- rock-salt CaO: WC cell volume per atom 13.6 Å³/atom; vs experiment: volume = 13.91 Å³/atom (diffraction)
- O6 Rb1 Ru2 Sc1 in I-42m: GGA-PBE cell volume per atom 12.0 Å³/atom
- Ge1 Mo1 Si3 W1 in Pm, +1% biaxial strain in the (001) plane: PET-MAD-S 1.6 (machine-learned potential) cell volume per atom 14.0 Å³/atom
- Al3 C3 Ti1 in P6_3/mmc, -1% biaxial strain in the (0001) plane: GGA-PBE cell volume per atom 10.9 Å³/atom
- Mo1 Se8 W3 in Pmm2, +2.4% uniaxial strain along [010]: GFN1-xTB (tight binding) cell volume per atom 19.5 Å³/atom
- Mo1 Re1 S8 W2 in Pmm2, +1.5% biaxial strain in the (010) plane: PBE+D3(BJ) cell volume per atom 17.7 Å³/atom
- TaSiC2 in P3m1, +1.5% biaxial strain in the (0001) plane: AM05 cell volume per atom 12.3 Å³/atom
- Zr2CS MAX phase in P6_3/mmc: r²SCAN cell volume per atom 15.5 Å³/atom; vs experiment: volume = 15.12 Å³/atom (diffraction)
- Hf2 N5 Nb1 Zr2 in I4/mmm, +2% biaxial strain in the (110) plane: r²SCAN cell volume per atom 12.0 Å³/atom
- Ni1 Pb1 Th1 in P-62m: r²SCAN+rVV10 cell volume per atom 22.4 Å³/atom
- Mo1 O12 W3 in I4mm, -0.8% uniaxial strain along [110]: GGA-PBEsol cell volume per atom 13.9 Å³/atom
- Ni1 Ti2 Zn1 in P4/mmm: MACE-MPA-0 (machine-learned potential) cell volume per atom 14.6 Å³/atom
- Al2 Fe1 Mn1 Sn2 in P-4m2, -1.2% biaxial strain in the (001) plane: GGA-PBEsol cell volume per atom 16.3 Å³/atom
- Al5 In1 P6 in P3m1: GGA-PBEsol cell volume per atom 21.2 Å³/atom
- Al8 As1 P7 in R3m: LDA cell volume per atom 20.3 Å³/atom
- Ca5 Ni2 O10 V1 in I4/mmm: PBE+U cell volume per atom 12.4 Å³/atom